DFT results

Within PBE+D3(BJ), trigonal Hf₂Se₃Te (space group P3̄m1, no. 164) (P3m1 ordering, 12% unlike pairs) is found to have a cell volume per atom of 25 Å^3/atom.
Within PBE+D3(BJ), Al2SeS (space group R3m) is found to have a cell volume per atom of 23 Å^3/atom.
hexagonal zinc silicon nitride (ZnSiN₂) (space group P6̄m2, no. 187) was studied in DFT-PBE, where its cell volume per atom equals 10 Å^3/atom.
Within DFT (LDA), tetragonal rutile tin(IV) oxide is found to have a cell volume per atom of 12 Å^3/atom. Experimentally, SnO2 (P42/mnm) has a volume of 11.92 Å³/atom (diffraction).
Within CHGNet 0.3.0 (machine-learned potential), LaFeO3 (space group Imma) is found to have a cell volume per atom of 13 Å^3/atom. Experimentally, LaFeO3 (Pnma) has a volume of 12.10 Å³/atom (50 K, diffraction).
Cu2BiS3 (space group P21/c) (+0.75% uniaxial strain along [100]) was studied in PET-OMat-S (machine-learned potential), where its cell volume per atom equals 22 Å^3/atom.
Within MEAM (force field), fcc elemental rhodium (under an applied pressure of 10 GPa) is found to have a cell volume per atom of 13 Å^3/atom. As measured, Rh (Fm-3m) at ambient pressure has a volume of 13.75 Å³/atom (diffraction).
trigonal tellurium was studied in PBE+D3(BJ), where its cell volume per atom equals 32 Å^3/atom. When Te (P3221) is measured, the volume is 33.94 Å³/atom (diffraction).
Within r²SCAN+D3(BJ)-ATM, hexagonal V₂SeS (space group P6̄m2, no. 187) is found to have a cell volume per atom of 14 Å^3/atom.
Within MACE-MPA-0 (machine-learned potential), body-centered cubic molybdenum is found to have a cell volume per atom of 16 Å^3/atom. When Mo (Im-3m) is measured, the volume is 15.57 Å³/atom (diffraction).
Within MACE-MPA-0 (machine-learned potential), tetragonal MoWO₆ (space group P4/mmm, no. 123) (P4/mmm ordering, 67% unlike pairs) is found to have a cell volume per atom of 14 Å^3/atom.
trigonal Ta₂NbO₆ (space group P3̄m1, no. 164) (+1.2% biaxial strain parallel to (0001)) was studied in DFT-PBE, where its cell volume per atom equals 10 Å^3/atom.
ScAgSTe (space group Pmm2) was studied in PET-OMat-S+D3(BJ) (machine-learned potential), where its cell volume per atom equals 22 Å^3/atom.
hexagonal tungsten silicide (-2% biaxial strain parallel to (112̄0)) was studied in DFT-r2SCAN, where its cell volume per atom equals 13 Å^3/atom. Experiment gives unstrained WSi2 (I4/mmm) a volume of 13.48 Å³/atom (diffraction).
Within MACE-MPA-0+D3(BJ) (machine-learned potential), monoclinic niobium oxydiiodide (NbOI₂) (space group C2, no. 5) (ε_[001] = -1%, uniaxial) is found to have a cell volume per atom of 27 Å^3/atom.
Within PBE+D3(BJ), monoclinic Mo₃WS₈ (space group Cm, no. 8) is found to have a cell volume per atom of 17 Å^3/atom.
rock-salt caesium bromide (-4.5% biaxial strain parallel to (001)) was studied in MACE-MPA-0 (machine-learned potential), where its cell volume per atom equals 46 Å^3/atom.
Within DFT-r2SCAN, HfTi2Nb2N5 (space group R3m) (-2% uniaxial strain along [11-20]) is found to have a cell volume per atom of 10 Å^3/atom.
Within DFT-PBEsol, ferroelectric orthorhombic hafnium(IV) oxide (ε_[100] = +2.4%, uniaxial) is found to have a cell volume per atom of 11 Å^3/atom. As measured, unstrained HfO2 (P21/c) has a volume of 11.53 Å³/atom (diffraction).
rhombohedral Zr₃Si₃N₈ (space group R3̄m, no. 166) was studied in DFT-PBEsol, where its cell volume per atom equals 11 Å^3/atom.
tetragonal Al₂O₂Se (space group I4/mmm, no. 139) was studied in MACE-MPA-0 (machine-learned potential), where its cell volume per atom equals 12 Å^3/atom.
HFeSe2 (space group Pnnm) (+0.8% biaxial strain in the (001) plane) was studied in DFT-PBEsol, where its cell volume per atom equals 14 Å^3/atom.
FeMoPSb (space group Pm) was studied in PET-OMat-S (machine-learned potential), where its cell volume per atom equals 16 Å^3/atom.
monoclinic Sn₅CdO₆ (space group Pm, no. 6) (under an applied pressure of 2.5 GPa) was studied in PBE+D3(BJ), where its cell volume per atom equals 16 Å^3/atom.